| formula | space group | system | method | remark | result | observed |
|---|---|---|---|---|---|---|
| Sc$_{5}$Pt$_{4}$Mg | P4/mmm, #123 | - | MACE-MPA-0 (machine-learned potential) | - | VRH shear modulus G 33.12 GPa; Young's modulus E in the Hill approximation 88.00 GPa; C$_{11}$ 132.0 GPa; C$_{12}$ 86.92 GPa; C$_{13}$ 71.74 GPa; C$_{33}$ 84.15 GPa | - |
| Sr$_{2}$RuAuZn$_{6}$ | C2/m, #12 | - | PET-MAD-S 1.6 (machine-learned potential) | doubtful | VRH shear modulus G 17.47 GPa; Young's modulus E in the Hill approximation 47.95 GPa; Hill-averaged Poisson ratio 0.373; isotropic aggregate V$_{P}$ 3.633 km/s; polycrystalline shear wave velocity 1.636 km/s; elastic-constant Debye temperature T$_{D}$ 196.0 K | - |
| Yb$_{2}$O$_{2}$Te | P$\bar{3}$m1, #164 | at 3 GPa | DFT-PBEsol | 4f levels left out | VRH shear modulus G 72.38 GPa; Young's modulus E in the Hill approximation 183.1 GPa; C$_{11}$ 212.3 GPa; C$_{12}$ 91.68 GPa; C$_{13}$ 80.74 GPa | - |
| FrCrTe₂ | R3̄m, rhombohedral | - | DFT-PBEsol | - | VRH shear modulus G 21.27 GPa; Young's modulus E in the Hill approximation 53.43 GPa; C$_{11}$ 67.23 GPa; C$_{12}$ 18.61 GPa; C$_{13}$ 22.61 GPa; C$_{33}$ 66.42 GPa | - |
| FeCo$_{3}$Pt | P2$_{1}$/m, #11 | - | PET-OMat-S (machine-learned potential) | - | VRH shear modulus G 74.09 GPa; Young's modulus E in the Hill approximation 195.0 GPa; Hill-averaged Poisson ratio 0.316; isotropic aggregate V$_{P}$ 4.851 km/s; polycrystalline shear wave velocity 2.517 km/s; elastic-constant Debye temperature T$_{D}$ 364.9 K | - |
| CsIH6 | R-3m | - | PET-MAD-S 1.6 (machine-learned potential) | - | VRH shear modulus G 3.13 GPa; Young's modulus E in the Hill approximation 7.83 GPa; Hill-averaged Poisson ratio 0.250 | - |
| MgLaIrGe$_{2}$ | F222, #22 | F222 order | MACE-MPA-0 (machine-learned potential) | - | VRH shear modulus G 47.50 GPa; Young's modulus E in the Hill approximation 121.1 GPa; largest normal-mode wavenumber at the simulation cell's Brillouin-zone center 317.4 1/cm; energy relative to the I$\bar{4}$m2 ordering -1.207 meV per atom; Hill-averaged Poisson ratio 0.275; isotropic aggregate V$_{P}$ 4.295 km/s | - |
| H$_{4}$Pb$_{2}$CuO$_{4}$I$_{2}$ | P4mm, #99 | - | SevenNet-l3i5 (machine-learned potential) | - | VRH shear modulus G 10.54 GPa; Young's modulus E in the Hill approximation 27.70 GPa; C$_{11}$ 49.22 GPa; C$_{12}$ 17.48 GPa; C$_{13}$ 13.86 GPa; C$_{33}$ 38.02 GPa | - |
| SnTiBr$_{6}$ | C2/m, #12 | on the lattice of SnZrBr6 | PET-OMat-S+D3(BJ) (machine-learned potential) | - | VRH shear modulus G 7.44 GPa; Young's modulus E in the Hill approximation 18.45 GPa; Hill-averaged Poisson ratio 0.240 | - |
| CoAg2 | I4/mmm | - | MACE-MPA-0 (machine-learned potential) | - | VRH shear modulus G 38.97 GPa; Young's modulus E in the Hill approximation 104.3 GPa; C$_{11}$ 199.4 GPa; C$_{12}$ 54.95 GPa; C$_{13}$ 86.97 GPa; C$_{33}$ 123.1 GPa | - |
| Ca$_{6}$IrO | P$\bar{3}$1m, #162 | - | DFT-PBEsol | - | VRH shear modulus G 8.50 GPa; Young's modulus E in the Hill approximation 22.81 GPa; C$_{11}$ 41.55 GPa; C$_{12}$ 12.04 GPa; C$_{13}$ 9.07 GPa; C$_{33}$ 78.92 GPa | - |
| Sr$_{2}$NiSeO$_{6}$ | I4/m, #87 | - | SevenNet-0+D3(BJ) (machine-learned potential) | not the ground state | VRH shear modulus G 53.71 GPa; Young's modulus E in the Hill approximation 142.8 GPa; C$_{11}$ 248.2 GPa; C$_{12}$ 83.90 GPa; C$_{13}$ 97.47 GPa; C$_{33}$ 205.2 GPa | - |
| LiAgWO$_{4}$ | I$\bar{4}$, #82 | - | MACE-MPA-0 (machine-learned potential) | - | VRH shear modulus G 11.70 GPa; Young's modulus E in the Hill approximation 31.46 GPa; C$_{11}$ 42.72 GPa; C$_{12}$ 21.99 GPa; C$_{13}$ 32.10 GPa; C$_{33}$ 56.63 GPa | - |
| InSbF6 | R-3 | - | SevenNet-l3i5 (machine-learned potential) | - | VRH shear modulus G 5.71 GPa; Young's modulus E in the Hill approximation 15.11 GPa; C$_{11}$ 23.15 GPa; C$_{12}$ 12.27 GPa; C$_{13}$ 7.73 GPa; C$_{33}$ 26.94 GPa | - |
| Fe$_{6}$Co$_{3}$PdNi$_{2}$ | P4/mmm, #123 | - | SevenNet-0 (machine-learned potential) | - | VRH shear modulus G 44.39 GPa; Young's modulus E in the Hill approximation 118.6 GPa; C$_{11}$ 185.6 GPa; C$_{12}$ 43.38 GPa; C$_{13}$ 125.3 GPa; C$_{33}$ 193.1 GPa | - |
| Pt$_{5}$Cu$_{3}$ | R$\bar{3}$m, #166 | - | MACE-MPA-0 (machine-learned potential) | - | VRH shear modulus G 73.60 GPa; Young's modulus E in the Hill approximation 198.1 GPa; C$_{11}$ 347.4 GPa; C$_{12}$ 170.1 GPa; C$_{13}$ 143.3 GPa; C$_{33}$ 321.4 GPa | - |
| BaSrMg$_{4}$O$_{6}$ | C2/m, #12 | - | PET-OMat-S (machine-learned potential) | - | VRH shear modulus G 53.93 GPa; Young's modulus E in the Hill approximation 139.0 GPa; Hill-averaged Poisson ratio 0.288; isotropic aggregate V$_{P}$ 6.318 km/s; polycrystalline shear wave velocity 3.445 km/s; elastic-constant Debye temperature T$_{D}$ 489.9 K | - |
| Fe$_{2}$Pt$_{2}$CoNi$_{2}$ | C2/m, #12 | - | PET-OMat-S (machine-learned potential) | - | VRH shear modulus G 114.5 GPa; Young's modulus E in the Hill approximation 277.1 GPa; Hill-averaged Poisson ratio 0.210; isotropic aggregate V$_{P}$ 4.819 km/s; polycrystalline shear wave velocity 2.921 km/s; elastic-constant Debye temperature T$_{D}$ 420.0 K | - |
| antifluorite lithium oxide | - | - | DFT (LDA) | - | VRH shear modulus G 73.52 GPa; Young's modulus E in the Hill approximation 171.6 GPa; C$_{11}$ 215.2 GPa; C$_{12}$ 21.17 GPa; C$_{44}$ 61.00 GPa | Young's modulus 140 GPa (ceramic), C11 202 GPa (300 K, inelastic neutron scattering), C12 25 GPa, C44 67 GPa |
| CdHgS$_{2}$ | P4/mmm, #123 | - | MACE-MPA-0 (machine-learned potential) | - | VRH shear modulus G 24.42 GPa; Young's modulus E in the Hill approximation 65.44 GPa; C$_{11}$ 103.4 GPa; C$_{12}$ 50.61 GPa; C$_{13}$ 52.51 GPa; C$_{33}$ 96.38 GPa | - |
| Nb$_{4}$V$_{4}$Ru$_{4}$Al$_{3}$Ga | P$\bar{4}$3m, #215 | - | PET-OMat-S (machine-learned potential) | - | VRH shear modulus G 86.45 GPa; Young's modulus E in the Hill approximation 223.8 GPa; C$_{11}$ 270.6 GPa; C$_{12}$ 136.9 GPa; C$_{44}$ 102.7 GPa; Hill-averaged Poisson ratio 0.294 | - |
| SrRh$_{6}$Sn$_{3}$As | P$\bar{6}$m2, #187 | - | PET-OMAD-S (machine-learned potential) | - | VRH shear modulus G 64.74 GPa; Young's modulus E in the Hill approximation 170.1 GPa; C$_{11}$ 230.9 GPa; C$_{12}$ 115.0 GPa; C$_{13}$ 116.0 GPa; C$_{33}$ 214.7 GPa | - |
| Li$_{3}$Y$_{3}$AgCuZn | P$\bar{6}$, #174 | - | PET-OMat-S (machine-learned potential) | - | VRH shear modulus G 7.01 GPa; Young's modulus E in the Hill approximation 19.93 GPa; C$_{11}$ 50.11 GPa; C$_{12}$ 33.04 GPa; C$_{13}$ 42.56 GPa; C$_{33}$ 46.64 GPa | - |
| AgCd$_{2}$InSe$_{4}$ | I$\bar{4}$2m, #121 | - | DFT-PBEsol | - | VRH shear modulus G 14.82 GPa; Young's modulus E in the Hill approximation 40.66 GPa; C$_{11}$ 64.42 GPa; C$_{12}$ 47.52 GPa; C$_{13}$ 47.13 GPa; C$_{33}$ 63.77 GPa | - |